First-principles data

1. O8 Si2 Ta1 Y1 (space group #82): HSE06 hybrid DFT computed bandgap 5.02 eV
2. TiVMoCo intermetallic (space group #216): DFT (PBEsol) frequency of the lowest Γ-point optical mode (negative values denote imaginary frequencies) 221.6 1/cm, total EPC strength λ 0.185, electronic mean free path at T = 300 K 9.691 nm
3. Nb2Ni3RhAl6 intermetallic (space group #107), under an applied pressure of 10 GPa: r2SCAN meta-GGA ΔV/V -5.099 %
4. molybdenum oxide MoO3 (space group #173), biaxial ε_∥ = -2.4%, (10-10) plane: HSE06 hybrid DFT computed lowest direct band-gap energy E_dir 3.704 eV; vs measured: MoO3 (orthorhombic alpha-MoO3, Pnma): smallest direct gap 3.2 eV (nanostructure, diffuse reflectance spectroscopy)